Simulation summary

* BaCa2Zn (P4/mmm, No. 123): GGA-PBEsol calculated energy gap 0.00 eV
* Ag2BaSn2 (I4/mmm, No. 139), under biaxial strain of +1.5% in the (100) plane: optB88-vdW calculated energy gap 0.00 eV
* Mg2NbAg3 (P4/mmm), on the lattice of Mg2NbPd3: r²SCAN+SOC calculated energy gap 0.00 eV
* Cu2CdHfSe2Te2 (Fmm2), +0.5% biaxial strain in the (001) plane: GGA-PBEsol calculated energy gap 0.71 eV
* Al2BiGa2Sb3 (C2, No. 5): TPSSh calculated energy gap 0.91 eV
* AsCaK (P4/nmm, No. 129): r²SCAN+D3(BJ) calculated energy gap 1.89 eV
* Ba2SeS2 (C2/m): GGA-PBEsol calculated energy gap 1.51 eV
* NiGeO3 (R3c), on the lattice of NiSnO3: HSE calculated energy gap 1.80 eV
* Br4HgLi2 (I-42m, No. 121): M06 calculated energy gap 4.31 eV
* AgKOS3Zn3 (Cm, No. 8): HSE calculated energy gap 1.49 eV
* Br6HOs (C2/m, No. 12), 2 GPa: r²SCAN calculated energy gap 0.50 eV
* N2SrZr (P4/nmm, No. 129): mBJ calculated energy gap 1.94 eV
* chalcopyrite zinc silicon phosphide: WC calculated energy gap 1.18 eV; vs experiment: band gap = 2.15 eV (chalcopyrite, single crystal, 77 K, pseudodirect, lowest of three valence bands, polarized optical absorption)
* BrH4ILi2O2 (Pmm2, No. 25), uniaxially strained by -1% along [001]: GW (G0W0 from r²SCAN) calculated energy gap 6.58 eV
* LaCuO3 (R-3c), +2.4% uniaxial strain along [11-20], other dimensions held: GGA-PBEsol calculated energy gap 0.00 eV
* CdPb3Se4 (C2/m, No. 12): r²SCAN calculated energy gap 1.07 eV
* zinc blende aluminum phosphide (F-43m, No. 216), +3% (111) biaxial strain, out-of-plane dimension fixed: GGA-PBEsol calculated energy gap 1.40 eV; vs experiment: unstrained AlP (adamantine, F-43m): band gap = 2.41 eV (300 K)
* AlSe (Immm): HISS calculated energy gap 0.00 eV
* TaZr2 (Cmmm): BLYP calculated energy gap 0.00 eV
* AgCdGeNaSe4 (I-4, No. 82), uniaxially strained by -0.5% along [100]: r²SCAN calculated energy gap 1.30 eV
* Cl5IRb6 (P-62m, No. 189): HSE calculated energy gap 5.35 eV
* MnGeN2 (P63/mmc), on the lattice of CoGeN2: HSE calculated energy gap 0.00 eV; vs experiment: unstrained MnGeN2 (Pna21): band gap = 2.5 eV (powder, diffuse reflectance)
* magnesium boron nitride (P4/mmm, No. 123), +2% (001) biaxial strain, out-of-plane dimension fixed: HSE calculated energy gap 1.12 eV
* GeTaTi (P-62m, No. 189), cell parameters taken from ZrTiGe: BLYP calculated energy gap 0.00 eV